## orthorhombic IrB (iridium monoboride) (Pnma, no. 62), (010) slab, 5.7 Å film
HSE06 results
remark: doubtful: it includes the strain energy of another functional's geometry
γ$_{surf}$: 2.36 J m-2

## monoclinic La$_7$RuPt$_4$ (Cm, no. 8), platinum-site cobalt (site 4 of 4), 1 in 12
r2SCAN results
substitution energy E$_{sub}$: 2.88 eV

## (010)-oriented monoclinic Mg$_5$VO$_6$ surface (C2/m, no. 12), 4.5 Å film
mBEEF results
remark: doubtful: it includes the strain energy of another functional's geometry
γ$_{surf}$: 2.27 J m-2

## monoclinic arsenic tritelluride, arsenic-site gallium (6-fold site), 1 in 12
MACE-MPA-0 (machine-learned potential) results
remark: doubtful: it includes the strain energy of another functional's geometry
substitution energy E$_{sub}$: -0.39 eV

## (100)-oriented monoclinic Ti$_7$Nb$_3$ surface (C2/m, no. 12), 13.0 Å film
r2SCAN results
remark: doubtful: it includes the strain energy of another functional's geometry
γ$_{surf}$: 2.24 J m-2

## TiCu3Al2 (P63/mmc), In substituting for Al, 1 in 12
SevenNet-0 (machine-learned potential) results
substitution energy E$_{sub}$: 0.74 eV

## tetragonal Fe$_4$RhPd$_4$ (I4/mmm, no. 139)
r2SCAN results
heat of formation: -0.09 eV per atom

## (10-10)-oriented hexagonal Ba$_5$Ca surface (P-62m, no. 189), 19.1 Å film
HSE06 results
remark: doubtful: the cells may differ in a second way, such as a distortion that only some of them made, so their differences needn't come from the stated change
E$_{vac}$ − E$_F$: 2.30 eV

## orthorhombic MoP$_2$ (molybdenum diphosphide) (Cmc2$_1$, no. 36), phosphorus-site arsenic (5-fold site), 6.25% As
r2SCAN results
lattice parameter along the a axis: 3.170 Å
unit cell dimension b: 11.23 Å
lattice constant c: 5.022 Å
average distance from the dopant site to its nearest neighbor: 2.241 Å
lattice volume change on a per-atom basis: 0.981 %

## tetragonal STO (I4/mcm, no. 140), titanium-site yttrium, 1 in 8
PBEsol results
remark: doubtful: the moment doesn't fit the electron count, so bands are partly filled on this k-mesh
total magnetic moment per cell: 0.746 Bohr magnetons
largest single-site spin moment (m$_{max}$): 0.038 Bohr magnetons

## orthorhombic Rh$_2$Pt (Pnma, no. 62)
PET-OMat-S (machine-learned potential) results
G$_{VRH}$: 118.1 GPa
VRH-averaged elastic modulus E: 305.0 GPa
Poisson's ratio (Voigt–Reuss–Hill average): 0.292
v$_L$ (polycrystal): 5.130 km/s
polycrystalline shear wave velocity: 2.782 km/s
θ$_D$ from elastic constants: 378.6 K

## TiCo$_2$Al$_2$, thin film exposing the (100) face, about 11 Å thick
PBEsol results
density of electronic states g(E) within roughly 0.2 eV on either side of the Fermi level: 0.881 states/eV per atom
spin polarization near E$_F$: -6.50 %
largest single-site spin moment (m$_{max}$): 1.274 Bohr magnetons

## (11-20)-oriented rhombohedral Rh$_3$Co$_4$ surface (R-3m, no. 166), 3.9 Å film
r²SCAN+rVV10 results
magnetic moment: 1.66 μB/atom

## monoclinic HgTlInPbBr$_4$ (Cm, no. 8)
r2SCAN results
density ρ: 6.383 g/cm³
⟨d$_{NN}$⟩: 3.099 Å
lattice parameter along the a axis: 13.74 Å
unit cell dimension b: 4.519 Å
lattice constant c: 9.493 Å
conventional unit cell angle β: 112.5 °

## Y2Pd5Ag (I4/mmm), Cu substituting for Ag, 1 in 4
HSE06 results
remark: doubtful
density of electronic states g(E) within roughly 0.4 eV on either side of the Fermi level: 0.136 states/eV per atom

## (11-20)-oriented hexagonal Ag$_3$Cu surface (P-6m2, no. 187), 7.0 Å film
HSE06 results
remark: doubtful: the cells may differ in a second way, such as a distortion that only some of them made, so their differences needn't come from the stated change
E$_{vac}$ − E$_F$: 4.20 eV

## rhombohedral Co$_3$Cu$_2$Al$_2$ (R3m, no. 160)
r2SCAN results
density of electronic states g(E) within roughly 0.2 eV on either side of the Fermi level: 0.533 states/eV per atom
spin polarization near E$_F$: -41.35 %
largest single-site spin moment (m$_{max}$): 1.962 Bohr magnetons

## tetragonal Zr$_3$Fe$_2$Cu (P4/mmm, no. 123)
r²SCAN+rVV10 results
heat of formation: -0.03 eV per atom

## hexagonal MgLaSn (P6$_3$/mmc, no. 194)
optB88-vdW results
density of electronic states g(E) within roughly 0.4 eV on either side of the Fermi level: 0.343 states/eV per atom

## cubic K$_2$NiPbN$_6$O$_{12}$ (Fm-3, no. 202), neutral nitrogen vacancy defect, 44-atom cell
PBEsol results
calculated HOMO-LUMO energy gap ΔE$_{HL}$: 0.132 eV

## (111)-oriented L12 TaRh$_3$ surface (Pm-3m, no. 221), 4.4 Å film
r²SCAN+D3(BJ) results
density of electronic states g(E) within roughly 0.2 eV on either side of the Fermi level: 1.000 states/eV per atom

## orthorhombic NaHCN$_2$ (Pbcm, no. 57), carbon-site gallium, 1 in 8
PBEsol results
total magnetic moment per cell: 1 Bohr magnetons
largest single-site spin moment (m$_{max}$): 0.459 Bohr magnetons

## CdSe (P42/mnm)
PET-MAD-S 1.6 (machine-learned potential) results
volume per atom: 30.3 Å³/atom
observed: CdSe (P63mc): volume = 28.05 Å³/atom (diffraction)

## (100)-oriented tetragonal VSiSb surface (P4/nmm, no. 129), 3.5 Å film
r2SCAN results
γ$_{surf}$: 1.28 J m-2